Formula	Space group	Functional	Vibrationally corrected r²SCAN+U equilibrium volume at 300 K [Å³/atom]	experiment
MgMn$_2$P$_2$O$_8$	P$\bar{1}$	r2SCAN+U, at 300 K with vibrations	12.21	-
Mn7SiO12	I41/acd	r2SCAN+U, at 300 K with vibrations	10.64	volume = 10.33 Å³/atom (diffraction)